Ruddlesden-Popper Al2La2SrO7 [I4/mmm]; DFT-r2SCAN; total (electronic + ionic) dielectric constant: 22 [experiment: Al2La2SrO7 (alloy, I4/mmm): static permittivity 18.8 (microwave dielectric measurement)]
MgMoN2 [P63/mmc]; DFT-HSE06; total (electronic + ionic) dielectric constant: 15
monoclinic BaTeO3 [P21/m]; DFT-HSE06; total (electronic + ionic) dielectric constant: 16 [experiment: BaTeO3 (phase not stated): static permittivity 10 (ceramic, microwave frequency)]
10H-SiC [P3m1]; DFT-HSE06; total (electronic + ionic) dielectric constant: 10 [experiment: SiC (α, P63mc): static permittivity 9.8]
hexagonal WTiZnBa3O9 [P63mc]; DFT-HSE06; total (electronic + ionic) dielectric constant: 27
langasite-type NbGa3Ca3Si2O14; DFT-HSE06; total (electronic + ionic) dielectric constant: 27 [experiment: static permittivity 17.5 (langasite type, single crystal, along a, 298 K)]
tetragonal GaSiO3 [I41/a]; DFT-r2SCAN; total (electronic + ionic) dielectric constant: 6
hexagonal La2Si3O9 [P63/m]; DFT-HSE06; total (electronic + ionic) dielectric constant: 9
ZrW2O8 [C2/m]; DFT-r2SCAN (remark: relaxed again to a c axis 8% longer than its try's); total (electronic + ionic) dielectric constant: 16
scheelite-type BaMoO4 [I41/a]; DFT-r2SCAN; total (electronic + ionic) dielectric constant: 9 [experiment: static permittivity 9.3 (ceramic, microwave frequency)]
triclinic ZrHfO4 [P-1]; DFT-r2SCAN; total (electronic + ionic) dielectric constant: 19 [experiment: Hf0.5Zr0.5O2 (alloy, mixed orthorhombic/tetragonal): static permittivity 36 (298 K, 10 nm ALD film, oxygen-rich (10 s ozone dose), 1 kHz, zero bias, small-signal capacitance)]
zircon-type YAsO4 [I41/amd]; DFT-r2SCAN; total (electronic + ionic) dielectric constant: 9
monoclinic Ca4LuO10B3 [Cm]; DFT-r2SCAN; total (electronic + ionic) dielectric constant: 10